We ran PBE on Ba2La7In3N3 [Cmmm] and found that its net magnetization is 0.00 Bohr magnetons per atom.
We ran r²SCAN+rVV10 on orthorhombic PbVO$_3$Cl [#29] and found that its exfoliation energy (E$_{exf}$) is 22.0 meV Å⁻² and its exfoliation energy per unit area without the van der Waals term is 6.4 meV Å⁻².
We ran VASP (PBE-TS) on SiO$_2$ with ATO topology at 390 K and 4 bar (20% Xe/Kr feed, P$_{des}$ = 0.02 bar) and found that its working capacity ΔN is 0.684 mmol/g.
When hexagonal Pr$_2$Co$_2$I [#194] is calculated with r²SCAN (remark: 4f moments left out; the magnetic order is undecided), the largest atom-resolved magnetic moment is 1.72 μ_B, the spontaneous magnetization is 0.24 T, the abs(P(E$_F$)) is 33 % and the lowest energy among non-FM spin configurations, referenced to FM is 3 meV per magnetic atom.
When O in 4 µm of silicon, doped to 5e14 cm⁻³ is calculated with VASP (PBE, one k-point), the E$_t$ − E$_v$ of the first level is 0.726 eV, the E$_C$ − E$_T$ of the last level is 0.429 eV and the dark current density (log10) is -16.8 A/cm².
When BAs doped to 10^19 cm⁻³ with beryllium and grown at 900 °C with the anion chemical potential a fraction 0.4 of the way from the anion-poor to the anion-rich limit is calculated with VASP (PBEsol), the base-10 logarithm of the hole concentration per cm³ is 19.00 and the dopant supersaturation is -0.384 eV.
We ran band alignment in G0W0 (on r²SCAN's bands) on the (001) surface plane of monoclinic Ca$_2$(O$_2$)Cl$_2$ [#12] and found that its G0W0 ionization potential is 9.62 eV and its E$_{vac}$ − E$_{CBM}$ (G0W0, most stable face) is 2.65 eV.
We ran r²SCAN+rVV10 on chalcopyrite-ordered GaSb$_{0.5}$As$_{0.5}$ and found that its ρ is 5.51 g/cm^3, its energy above the convex hull of competing phases is 16 meV per atom and its atomisation energy per atom is 3.29 eV/atom.
We ran r²SCAN on the (100) surface plane of tetragonal Y$_2$MgNi$_2$ [#127] (non-spin-polarized) and found that its specific surface energy is 1.31 J m-2.
We ran r²SCAN+rVV10 on CuZrTe2 [P-3m1] and found that its volume is 23.1 Å3/atom.
We ran HSE (25% exact exchange, 33% in cubic BN) defect energies in mass action on BP doped to 10^18 cm⁻³ with beryllium, grown at 1100 °C in 10^−3 bar of hydrogen with the anion chemical potential a fraction 0.35 of the way from the anion-poor to the anion-rich limit, and subsequently annealed at 575 °C and found that its base-10 logarithm of the hole concentration per cm³ is 17.77 and its dopant supersaturation is -0.508 eV.
In experiments on NaGaO2 (Pna21), the volume is 13.12 Å³/atom (diffraction). When rhombohedral NaGaO$_2$ [#166] is calculated with PBEsol, the volume is 10.3 Å3/atom.